With PBE, we obtain for Hf2TaNbB8 (hafnium tantalum niobium boride) (Pmmm) a calculated band gap of 0.0 eV.
Calculations on the (001) surface of orthorhombic TiNiSi (Pnma) (7.0 Å film) with PBEsol yield a mean nearest-neighbour distance of 2.369 Å, a z_max − z_min of the slab's atomic positions of 5.646 Å and a minimum atomic pair distance r_min of 2.251 Å.
With HSE06+D3(BJ)-ATM, we obtain for the (001) surface of SrSi2 (P4332) (8.1 Å film) a workfunction of 3.6 eV.
When bulk CuGaO2 (R-3m) is measured, the band gap is 2.55 eV (powder, optical absorption). With r2SCAN+D4, we obtain for delafossite copper(I) gallium oxide(11-20) surface (R-3m) (5.9 Å thick film) a calculated band gap of 1.0 eV.